Simulation summary

Q: What does PBE give for W3NbS8 in P-6m2, hexagonal (+3% biaxial strain parallel to (0001)) (remark: doubtful)?
A: The electronic density of states near the Fermi level (within about 0.4 eV) is 0.191 states/eV per atom.

Q: What does PBEsol give for MgCdZn2O4 in Cm (+1.5% uniaxial strain along [010])?
A: The volume is 12.9 A^3/atom.

Task: estimate the non-SCC DFTB (tight binding) result for quartz (silicon(IV) oxide) in P3221, trigonal (-1.5% biaxial strain parallel to (0001)).
Answer: strain energy 1.377 meV atom⁻¹ and mean biaxial stress (tension positive) -1.228 GPa

Q: What does PBEsol give for Mn4GaAlB4 in C2/m, monoclinic (under biaxial strain of +1.5% in the (010) plane, other dimensions fixed)?
A: The electronic density of states near the Fermi level (within about 0.2 eV) is 0.597 states/eV per atom, the electron spin polarization in an energy window around EF is 27.92 % and the highest spin magnetic moment among all atomic sites is 0.517 Bohr magnetons.

Task: estimate the PBE result for CSi7 in R3.
Answer: volume 16.0 A^3/atom

Q: What does PBE give for InGa2AsBi2 in Cm, monoclinic?
A: The E_form is -0.07 eV atom⁻¹.

Q: What does PBEsol give for yttrium orthoniobate in P21, monoclinic (uniaxial [001] strain of +2.25%, laterally clamped)?
A: The hole eff. mass (directional harmonic avg.) is 1.862 mₑ, the strain energy is 3.867 meV atom⁻¹ and the applied uniaxial stress (σ > 0 for tension) is 4.753 GPa.

Q: What does PBE+D3(BJ) give for HfZrI8 in P2?
A: The hole eff. mass (directional harmonic avg.) is 0.629 mₑ.

Q: What does PBEsol give for Na6PBi in P-6m2 (+1.5% biaxial strain in the (0001) plane)?
A: The out-of-plane strain ε⊥ for the (0001) orientation is -0.279 %.

Q: What does GFN1-xTB (tight binding) give for InGa5N6 in Cm (-0.5% biaxial strain in the (001) plane)?
A: The strain energy is 0.329 meV atom⁻¹ and the mean biaxial stress (tension positive) is -0.794 GPa.

Task: estimate the r2SCAN+D3(BJ)-ATM result for α-trisilicon tetranitride (-2.4% biaxial strain parallel to (0001)).
Answer: strain energy 19.19 meV atom⁻¹ and mean biaxial stress (tension positive) -12.64 GPa

Task: estimate the r2SCAN+D3(BJ) result for TaZrS4 in P2/m, monoclinic.
Answer: average Zr-site bond length (6 nearest neighbors) 2.552 angstrom

Task: estimate the PBEsol result for CuZnO2 in R-3m, rhombohedral (P = 12 GPa) (remark: doubtful).
Answer: net spin moment 0.25 μB/atom

Task: estimate the LDA result for W3MoTe8 in Pm, monoclinic.
Answer: electronic density of states near the Fermi level (within about 0.4 eV) 0.324 states/eV per atom

Task: estimate the PBE result for scandium orthotantalate in P-4m2, tetragonal (P = 7.5 GPa).
Answer: average electron effective mass 0.65 mₑ

Task: estimate the LAK result for Hf2CSi in Pmmn, orthorhombic (remark: doubtful: it includes the strain energy of another functional's geometry).
Answer: E_form -0.64 eV atom⁻¹

Q: What does r2SCAN+D3(BJ) give for hexagonal lithium iodide?
A: The volume is 32.0 A^3/atom.
Measurements on LiI (Fm-3m) find a volume of 27.00 Å³/atom (diffraction).

Q: What does PBEsol give for Na3V6N11 in P4bm, tetragonal?
A: The cell parameter a is 10.44 angstrom, the unit cell dimension c is 5.064 angstrom, the ρ_calc is 3.180 g cm⁻³, the average distance from each atom to its closest neighbor is 1.907 angstrom, the minimum first-shell coordination distance d_min of Na is 2.619 angstrom and the longest Na bond length in the first coordination shell is 3.160 angstrom.

Q: What does PBEsol give for LaPd2Ga3 in P6/mmm, hexagonal (+1.2% biaxial strain parallel to (10-10))?
A: The electronic density of states near the Fermi level (within about 0.2 eV) is 0.402 states/eV per atom, the strain energy is 3.501 meV atom⁻¹ and the mean biaxial stress (tension positive) is 2.513 GPa.

Task: estimate the HSEsol result for Zr2SSe2Te in P3m1, trigonal (in the Mo2SSe2Te lattice).
Answer: theoretical VBM–CBM gap 0.00 eV

Task: estimate the LDA result for NbMnCoAl in F-43m (-1% biaxial strain in the (001) plane).
Answer: volume 12.3 A^3/atom

Q: What does PBE0@PBE give for ZnSnO2 in P4mm, tetragonal?
A: The theoretical lowest direct bandgap is 3.142 eV.

Q: What does r2SCAN+D3(BJ) give for AsCl3 in P212121?
A: The theoretical VBM–CBM gap is 4.16 eV.

Q: What does GFN1-xTB (tight binding) give for In2PAs in P-4m2 (+1.6% biaxial strain in the (110) plane)?
A: The volume is 27.5 A^3/atom.